formula, space group, system, experiment, functional, remark, result
Li4Pt3, P6/mmm, -, -, PBE, -, magnetization M 0.00 Bohr magnetons per atom
CaPtF6, "R-3, rhombohedral", -, "density = 4.86 g/cm³ (LiSbF6 type, powder)", r2SCAN+rVV10, -, crystal density 5.21 g/cm3; E_hull (compound itself excluded from the hull) -84 meV per atom; atomisation energy per atom 4.31 eV atom⁻¹
Cs4Bi2CdCl12, "R-3m, rhombohedral", -, -, r2SCAN+rVV10, -, mean atomic volume 31.8 Å^3/atom
BiRhTe, P213, (100) surface, -, r2SCAN+rVV10, -, surface energy 0.98 J/m^2
GdNiAl4Ge2, "R-3m, rhombohedral", -, "saturation moment per atom = 0.8375 μB (single crystal, in a saturating field, 1.8 K, magnetisation at 7 T)", r2SCAN, the magnetic order is undecided, magnetization M 0.00 Bohr magnetons per atom
silicon alloyed with 20% germanium and grown at 900 °C with 10^19.8 gallium atoms per cubic centimeter, -, -, -, VASP (PBEsol with hybrid band edges), -, log10 of the hole concentration in cm⁻³ 19.80; acceptor ionization energy 0.0361 eV; log10 of the compensating charge concentration in cm⁻³ 15.09; supersaturation in energy terms 0.00166 eV
O-doped Al12Ga36N48 under +1% strain, -, -, -, HSE (32% exact exchange) with Kumagai-Oba charge correction, -, depth of the (+/−) level -0.244 eV; correlation energy U of the defect center 0.561 eV
LaIn3, "Pm-3m, cubic", (1 1 1)-oriented surface, -, RPBE, -, Ead of H using RPBE 0.09 eV; CO adsorption energy (RPBE) -0.56 eV; RPBE adsorption energy difference ΔE_H − ΔE_CO 0.64 eV
delta-NbN, -, (1 0 0)-oriented surface, -, r2SCAN+rVV10, -, surface energy 1.55 J/m^2
Li2Sr3P2, R-3m, -, -, BEEF-vdW, -, magnetization M 0.00 Bohr magnetons per atom
"Si: silicon with 1 Ga, 1 N and 2 H added, and 1 Si removed, structure c40603", -, -, -, r2SCAN, -, energy relative to the starting structure -3.65 eV
Ba2PCl, "Fd-3m, cubic", -, -, mBJ, -, band gap calculated with the modified Becke–Johnson potential 2.05 eV